Simulation summary

Within PET-OMAD-S (machine-learned potential), SnSi2 (Fm-3m) is found to have a volume of 22.4 Å3/atom.
orthorhombic NbMo (Cmmm) was studied in r2SCAN meta-GGA, where its volume equals 16.7 Å3/atom.
Pb2SnSeTe2 (Cm) (-0.75% biaxial strain in the (100) plane) was studied in r2SCAN meta-GGA, where its volume equals 32.4 Å3/atom.
Within GFN1-xTB (tight binding), orthorhombic WMo<sub>3</sub>Se<sub>8</sub> (Pmm2) (+1.2% shear deformation between [100] and [010]) is found to have a hole eff. mass (directional harmonic avg.) of 0.969 m0, an E<sub>strain</sub> of 0.071 meV atom⁻¹ and a tangential stress of 0.097 GPa.
GeSiO4 (P21) was studied in PBE0@PBE, where its calculated minimum direct band gap equals 6.885 eV.
Within MS2, Nb3TaSi8 (C222) is found to have a calculated E<sub>gap</sub> of 0.00 eV.
YInN2 (P-3m1) (on the lattice of YScN2) was studied in PET-OMat-S (machine-learned potential), where its frequency of the lowest Γ-point optical mode (negative values denote imaginary frequencies) equals 67.26 cm-1.
orthorhombic HgCdSeTe (Pmm2) ((010)-plane biaxial strain: -3%) was studied in PBEsol+D3(BJ), where its E<sub>strain</sub> equals 11.41 meV atom⁻¹ and its average in-plane stress (tensile positive) equals -1.982 GPa.
In experiments on TiAs (P63/mmc), a = 3.64, c = 6.15 Å (β, NiAs type). NiAs-type TiAs was studied in r2SCAN meta-GGA, where its cell length a equals 3.670 Å, its lattice constant c equals 6.041 Å, its crystal density equals 5.786 g/cm³, its mean nearest-neighbour distance equals 2.602 Å, its minimum first-shell distance around Ti equals 2.602 Å and its longest Ti bond length in the first coordination shell equals 2.602 Å.
tetragonal Ba<sub>2</sub>AlTaO<sub>6</sub> (P4/mmm) was studied in SevenNet-l3i5 (machine-learned potential), where its volume equals 13.3 Å3/atom.
Within PET-MAD-S 1.6 (machine-learned potential), orthorhombic In<sub>3</sub>GaSb<sub>2</sub>As<sub>2</sub> (Pmm2) is found to have a volume of 30.1 Å3/atom.
tetragonal Ga<sub>5</sub>P<sub>2</sub>As<sub>2</sub>Sb (I-4m2) was studied in PET-OMAD-S (machine-learned potential), where its volume equals 22.7 Å3/atom.
Ga2AlBAs4 (Pm) (+1.5% uniaxial strain along [100]) was studied in DFT (PBE), where its m<sub>e</sub>* equals 0.19 m0.
PbGe7 (Pmm2) was studied in DFT (PBE), where its ΔH<sub>f</sub> equals 0.09 eV per atom.
Within PBEsol+U, cubic ScNiBi (F-43m) (lattice parameters set to ScNiSb values) is found to have a calculated E<sub>gap</sub> of 0.00 eV.
Within DFT (PBE), monoclinic CoPtNi<sub>2</sub> (C2/m) is found to have a magnetization M of 0.86 μB/atom.
rhombohedral La<sub>2</sub>PbHfO<sub>6</sub> (R-3) was studied in SevenNet-0 (machine-learned potential) (remark: without LO-TO splitting), where its highest Γ-point phonon frequency equals 621 cm-1.
Experiment gives unstrained Nb2O2F3 (C2/c) a volume of 12.79 Å³/atom (296 K, diffraction). monoclinic Nb<sub>2</sub>O<sub>2</sub>F<sub>3</sub> (C2/c) ((001)-plane biaxial strain: +3%) was studied in PET-MAD-S 1.6 (machine-learned potential), where its volume equals 13.2 Å3/atom.
orthorhombic Zr<sub>2</sub>CN (Pnnm) was studied in r2SCAN meta-GGA, where its volume equals 12.6 Å3/atom.
Within WC, trigonal InScO<sub>3</sub> (P3m1) is found to have a ΔH<sub>f</sub> of -2.51 eV per atom.
Within rev-vdW-DF2, trigonal TaSnPtS<sub>6</sub> (P3m1) (-1% uniaxial strain parallel to [1-100]) is found to have a strain averaged over the two transverse directions of 0.322 %.
Experiment gives TiAl (γ, P4/mmm) a bulk modulus of 111 GPa. Within optB88-vdW, gamma-TiAl is found to have a bulk modulus B of 114 GPa.
monoclinic NaFeV<sub>2</sub>O<sub>7</sub> (P2/c) was studied in PBE+U, where its highest spin moment of any atom equals 4.290 μB.
Within HSE06 hybrid DFT, monoclinic CrI<sub>2</sub> (P2<sub>1</sub>) ((010)-plane biaxial strain: +3%) is found to have a magnetization M of 0.00 μB/atom.